Calculations on Sb substituting for Sn in La4Sn3 [I-43d] (1 in 12) with r²SCAN yield a length of lattice vector a of 9.835 Å, an average distance from the impurity site to the 8 nearest atoms of 3.420 Å and a ΔV/V (per-atom volumes) of -0.325 %.
Calculations on manganese incorporated on the iron sublattice in Nb$_2$Fe [I4/mcm] (1 of 8 replaced) with r²SCAN yield a length of lattice vector a of 6.003 Å, a c-axis length of 5.189 Å, an average distance from the impurity site to the 10 nearest atoms of 2.600 Å and a ΔV/V (per-atom volumes) of 0.265 %.
Calculations on Sr$_2$MgPd$_3$Ge$_4$ [C222] with r²SCAN yield a length of lattice vector a of 6.206 Å, a b lattice parameter of 6.211 Å and a c-axis length of 10.61 Å.
Calculations on germanium incorporated on the boron sublattice (site 3 of 3) in AlBAs$_2$ [Cm] (1 of 8 replaced) with r²SCAN yield a length of lattice vector a of 13.20 Å, a b lattice parameter of 7.518 Å, a c-axis length of 6.434 Å, an average distance from the impurity site to the 4 nearest atoms of 2.474 Å and a ΔV/V (per-atom volumes) of 3.099 %.
With HSE, we obtain for Zn substituting for Cd in TlCdZrF7 [Cmcm] (1 in 4) a length of lattice vector a of 6.790 Å, a b lattice parameter of 11.26 Å, a c-axis length of 8.433 Å, an average distance from the impurity site to the 7 nearest atoms of 2.220 Å and a ΔV/V (per-atom volumes) of -2.223 %.
With r²SCAN, we obtain for MoPAs [C2/m] a length of lattice vector a of 8.803 Å, a b lattice parameter of 3.258 Å and a c-axis length of 7.607 Å.
With r²SCAN, we obtain for LaScTi$_2$O$_6$ [R3] a length of lattice vector a of 5.469 Å, a c-axis length of 14.04 Å, a density of 5.146 g cm⁻³, an average nearest-neighbour interatomic distance of 2.062 Å and an average nearest-neighbor distance around Ti (CN = 6) of 2.075 Å.
With HSE, we obtain for antimony incorporated on the tantalum sublattice in B-Ta$_2$O$_5$ (1 of 8 replaced) a length of lattice vector a of 12.83 Å, a b lattice parameter of 4.862 Å, a c-axis length of 5.520 Å, an average distance from the impurity site to the 6 nearest atoms of 1.981 Å and a ΔV/V (per-atom volumes) of -0.459 %.
With GGA-PBEsol, we obtain for hexagonal Ni$_3$In a length of lattice vector a of 5.266 Å, a c-axis length of 4.165 Å, a density of 9.659 g cm⁻³, an average nearest-neighbour interatomic distance of 2.513 Å and a smallest interatomic separation of 2.473 Å. Experimentally, it has a = 5.332, c = 4.234 Å.
With r²SCAN, we obtain for BaRu$_2$O$_8$ [P$\bar{1}$] a length of lattice vector a of 5.320 Å, a b lattice parameter of 6.019 Å and a c-axis length of 6.742 Å.
With rVV10, we obtain for In2S3 [P1] a length of lattice vector a of 3.856 Å, a b lattice parameter of 3.918 Å and a c-axis length of 9.236 Å.
Calculations on Ru4Al3B2 [P4/mmm] with r²SCAN yield a length of lattice vector a of 8.481 Å and a c-axis length of 2.928 Å.
Calculations on Pt$_4$PdCu$_7$ [P$\bar{3}$m1] with r²SCAN yield a length of lattice vector a of 2.697 Å and a c-axis length of 25.27 Å.
With r²SCAN, we obtain for β-W a length of lattice vector a of 5.054 Å. In experiments on it, a = 5.046 Å (β, cubic).
With r²SCAN, we obtain for PdPtNi$_2$GeTi [P4mm] a length of lattice vector a of 3.618 Å, a c-axis length of 6.398 Å, a density of 10.70 g cm⁻³, an average nearest-neighbour interatomic distance of 2.448 Å, an average nearest-neighbor distance around Pd (CN = 13) of 2.875 Å and an average nearest-neighbor distance around Pt (CN = 13) of 2.868 Å.
With r²SCAN, we obtain for Cd$_3$Zn$_3$SeTe$_5$ [P1] a length of lattice vector a of 4.420 Å, a b lattice parameter of 7.681 Å and a c-axis length of 11.74 Å.
Calculations on Ba substituting for Sr in Sr2MgGa3Al4 [C222] (1 in 6) with r²SCAN yield a length of lattice vector a of 6.256 Å, a b lattice parameter of 6.264 Å, a c-axis length of 11.32 Å, an average distance from the impurity site to the 16 nearest atoms of 3.505 Å and a ΔV/V (per-atom volumes) of 1.236 %.
Calculations on platinum incorporated on the rhodium sublattice in ScMnRh$_2$ [P4/mmm] (1 of 16 replaced) with r²SCAN yield a length of lattice vector a of 4.388 Å, a c-axis length of 3.164 Å, an average distance from the impurity site to the 8 nearest atoms of 2.730 Å and a ΔV/V (per-atom volumes) of 0.414 %.
Calculations on boron incorporated on the silicon sublattice in CdSiPAs [I2$_1$2$_1$2$_1$] (1 of 10 replaced) with r²SCAN yield a length of lattice vector a of 5.737 Å, a b lattice parameter of 5.815 Å, a c-axis length of 10.60 Å, an average distance from the impurity site to the 4 nearest atoms of 2.073 Å and a ΔV/V (per-atom volumes) of -2.017 %.
Calculations on yttrium incorporated on the calcium sublattice (site 3 of 5) in SrCa$_{11}$ [P4/mmm] (1 of 22 replaced) with r²SCAN yield a length of lattice vector a of 5.619 Å, a c-axis length of 16.62 Å, an average distance from the impurity site to the 12 nearest atoms of 3.888 Å and a ΔV/V (per-atom volumes) of -1.268 %.
With r²SCAN, we obtain for petedunnite (CaZnSi$_2$O$_6$) a length of lattice vector a of 9.814 Å, a b lattice parameter of 8.948 Å and a c-axis length of 5.255 Å. Experiment gives it a = 9.796, b = 8.978, c = 5.251 Å (X-ray diffraction, on the paper's own axes).
Calculations on bismuth incorporated on the polonium sublattice in Cs$_2$PoBr$_6$ [Fm$\bar{3}$m] (1 of 4 replaced) with r²SCAN yield a length of lattice vector a of 11.13 Å, an average distance from the impurity site to the 6 nearest atoms of 2.786 Å and a ΔV/V (per-atom volumes) of -0.603 %.
Calculations on a (11-20) film of KIrF6 (about 8 Å thick (on the ordered crystal's own axes)) with GGA-PBEsol yield a length of lattice vector a of 5.032 Å, a b lattice parameter of 6.601 Å, an average nearest-neighbour interatomic distance of 2.001 Å and a thickness between the outermost atoms of 6.602 Å.
With r²SCAN, we obtain for Sc$_2$Ge [P4/nmm] a length of lattice vector a of 4.073 Å and a c-axis length of 7.460 Å.
With r²SCAN, we obtain for AuCu2I2Br2 [Cmm2] a length of lattice vector a of 8.111 Å, a b lattice parameter of 8.295 Å, a c-axis length of 6.122 Å, a density of 5.947 g cm⁻³, an average nearest-neighbour interatomic distance of 2.511 Å and an average nearest-neighbor distance around Au (CN = 4) of 2.696 Å.
With r²SCAN, we obtain for Sc$_2$CoGa [P4/mmm] a length of lattice vector a of 3.251 Å and a c-axis length of 6.529 Å.
Calculations on Cd$_5$HgS$_3$Se$_3$ [Cm] with HSE yield a length of lattice vector a of 15.72 Å, a b lattice parameter of 4.262 Å and a c-axis length of 10.13 Å.
Calculations on aluminum incorporated on the silicon sublattice in YRh$_4$Si$_2$ [P4$_2$/mnm] (1 of 8 replaced) with r²SCAN yield a length of lattice vector a of 7.598 Å, a c-axis length of 3.751 Å, an average distance from the impurity site to the 6 nearest atoms of 2.484 Å and a ΔV/V (per-atom volumes) of 0.594 %.
Calculations on Zr$_4$Ru [I4/m] with r²SCAN yield a length of lattice vector a of 7.910 Å and a c-axis length of 3.312 Å.
With r²SCAN, we obtain for lead incorporated on the palladium sublattice in cubic PdSe$_2$ (1 of 8 replaced) a length of lattice vector a of 6.358 Å, an average distance from the impurity site to the 6 nearest atoms of 2.980 Å and a ΔV/V (per-atom volumes) of 5.943 %.
Calculations on cadmium incorporated on the aluminum sublattice in TiFe$_2$Al [P4/mmm] (with 12.5% cadmium) with GGA-PBEsol yield a length of lattice vector a of 4.054 Å, a c-axis length of 2.945 Å, an average distance from the impurity site to the 8 nearest atoms of 2.554 Å and a ΔV/V (per-atom volumes) of 1.577 %.
Calculations on HfZr3Co4 [Pmmm] with r²SCAN yield a length of lattice vector a of 3.144 Å, a b lattice parameter of 4.452 Å and a c-axis length of 8.965 Å.